Calculated properties

According to DFT (r2SCAN), ZnSr4 (Cmcm, orthorhombic) has an enthalpy of formation of -0.08 eV per atom.
At the DFT (r2SCAN) level, K2HgGeTe4 (I-42m) shows an ion-clamped dielectric constant (r²SCAN) of 8.22.
According to hybrid DFT (HSE06), YKTe2 (R-3m, rhombohedral) has a calculated VBM–CBM gap of 1.97 eV.
According to r2SCAN+U, the (310) Mn2CuBa2F14 surface (C2/c, monoclinic) has a surface energy per unit area of 0.28 J/m^2.
According to DFT (r2SCAN), Pd2CeGe2 (I4/mmm, tetragonal) has a largest site-resolved magnetic moment of 0.96 μB, a μ0M of 0.00 T, a magnitude of the spin polarization at the Fermi level of 0.00 % and an energy gain of the FM state over the most stable alternative spin configuration of -23 meV per magnetic atom. Measurements on Pd2CeGe2 (I4/mmm) find an ordered moment of 0.85 μB (ThCr2Si2-type tetragonal, powder, for Ce, 1.8 K, neutron diffraction).
At the DFT (r2SCAN) level, half-Heusler SnCoTa shows an enthalpy of formation of -0.25 eV per atom.
According to DFT (r2SCAN), Al9Co2 (P21/c, monoclinic) has a volume per atom of 14.7 Å³ per atom.
At the DFT (r2SCAN) level, Be2Fe3Nb3B (P-62m, hexagonal) shows a volume per atom of 11.8 Å³ per atom.
According to r2SCAN+U, Cu2Sr4O7 (P21/c, monoclinic) has a theoretical density of 5.43 g/cm3 and an energy relative to the most stable decomposition products of -1 meV/atom.
At the the RPA on formation and cohesion (on r2SCAN's orbitals) level, BeLiBO3 (P-1, triclinic) shows a cohesive energy in the random-phase approximation of 5.68 eV per atom and a formation energy E_f at the RPA level of -2.749 eV per atom.
At the r2SCAN+U level, CrFe3Zn2O8 (R-3m, rhombohedral) shows an elastic shear modulus of 76 GPa and a Young modulus of 200 GPa.
At the DFT (r2SCAN) level, the (10-1) VAl2O5 surface (C2/c, monoclinic) shows a surface energy per unit area of 1.17 J/m^2.
According to DFT (r2SCAN), the (01-18) Sn2Pd5Mn3 surface (R-3m, rhombohedral) has a surface energy per unit area of 1.32 J/m^2.
At the DFT (r2SCAN) level, MoV3O6 (R3, rhombohedral) shows a net magnetization of 0.00 μB per atom.
According to DFT (r2SCAN), the (11-23) surface of Ir3Si2 (P-6m2) (remark: perhaps lowered by a distortion) has a surface energy per unit area of 0.88 J/m^2.
At the DFT (r2SCAN) level, orthoferrite FeSmO3 (Pnma, orthorhombic) shows an enthalpy of formation of -2.78 eV per atom. In the lab, it shows a formation enthalpy of -1367 kJ/mol (compiled experimental thermochemistry).
At the DFT (r2SCAN) level, Hg4Pd (Im-3m, cubic) shows a net magnetization of 0.00 μB per atom.
At the DFT (r2SCAN) level, the (31-2) V3Ta2C4 surface (C2/m, monoclinic) shows a surface energy per unit area of 1.75 J/m^2.
At the r2SCAN+rVV10 level, CaSb2F8 (C2/m, monoclinic) shows a calculated VBM–CBM gap of 4.97 eV.
According to DFT (r2SCAN), RhSc3C4 (C2/m, monoclinic) has a theoretical density of 5.12 g/cm3, an energy relative to the most stable decomposition products of -28 meV/atom, an E_coh per atom of 6.62 eV per atom and a DOS at EF of 0.19 per eV per atom.
At the DFT (r2SCAN) level, the (100) Fe2Bi5O12 surface (C2/m, monoclinic) shows a surface energy per unit area of 0.40 J/m^2.
At the r2SCAN+rVV10 level, 1T-CrTe2 (remark: the magnetic order is undecided) shows a net magnetization of 0.85 μB per atom. Measurements on it find a saturation moment per atom of 0.7 μB (magnetisation).
At the hybrid DFT (HSE06) level, CaB2C2 (I4/mcm, tetragonal) shows a calculated smallest valence-to-conduction band separation at the same k-point of 1.69 eV.
At the r2SCAN+rVV10 level, RbSbS3 (P21, monoclinic) shows a net magnetization of 0.00 μB per atom.
At the DFT (r2SCAN) level, NiCuGe2O6 (P-1, triclinic) shows a net magnetization of 0.00 μB per atom.
According to r2SCAN+U, V3Sr2O9 (Cc, monoclinic) has a calculated smallest valence-to-conduction band separation at the same k-point of 1.59 eV.
According to r2SCAN+rVV10, the (0001) LiNa2P surface (P63/mmc, hexagonal) has an ionization potential of 2.38 eV.
At the DFT (r2SCAN) level, Pd3Sr2 (Cmce, orthorhombic) shows a theoretical density of 7.01 g/cm3, an energy relative to the most stable decomposition products of -6 meV/atom, an E_coh per atom of 3.82 eV per atom and a DOS at EF of 0.22 per eV per atom.
According to DFT-PBEsol, Cr4TiZr (P-3m1, trigonal) has a K0 of 202 GPa.
At the DD-r2SCANH with spin-orbit coupling level, Ga2MgSiAs4 (I-42m, tetragonal) shows a bandgap difference (lowest direct − fundamental, DD-r2SCANH) of 0.00 eV.
According to DFT (r2SCAN), Mo3MgS4 (P1, triclinic) has a theoretical density of 5.06 g/cm3, an energy relative to the most stable decomposition products of -16 meV/atom and an E_coh per atom of 4.79 eV per atom.
At the DFT (r2SCAN) level, the (110) AlNbHf2 surface (Fm-3m, cubic) shows an electron work function of 4.26 eV.